crystal & symmetry & system & observed & method & remark & result \\
\hline
CdCr$_2$Te$_3$ & #119 & (100) surface & - & r2SCAN+rVV10 & - & work function Φ 4.95 eV \\
ilmenite-type O$_3$SnTi & - & - & - & HSE06 hybrid DFT & - & assured hole density-of-states effective mass (HSE06) 0.48 m₀ \\
aluminium tantalate & #109 & - & AlTaO4 (C2/m): volume 11.73 Å³/atom (diffraction) & r2SCAN meta-GGA & - & volume per atom 10.3 Å^3/atom \\
praseodymium oxytelluride & #139 & - & - & r2SCAN+rVV10 & 4f moments left out & magnetization M 0.00 μB per atom \\